DFT results

* chalcopyrite copper indium telluride: PET-OMat-S (machine-learned potential) atomic volume 31 Å^3/atom [experiment: volume = 29.33 Å³/atom (diffraction)]
* tungsten telluride [Pmn2_1, no. 31]: r2SCAN+rVV10 mean density of states in a window of roughly ±0.4 eV centred on EF 0.249 states/eV per atom